Simulation summary

Within PBE, fcc Cu is found to have an atomic volume of 12.1 Å³ per atom. As measured, Cu (Fm-3m) has a volume of 11.60 Å³/atom (diffraction).
Within LDA, the (11-20) surface of PbZnSSe (P3m1) (7.9 Å film) (remark: doubtful: the cells may differ in a second way, such as a distortion that only some of them made, so their differences needn't come from the stated change) is found to have a mean NN distance of 2.449 Å, a z$_{max}$ − z$_{min}$ of the slab's atomic positions of 6.052 Å and a minimum interatomic distance of 2.324 Å.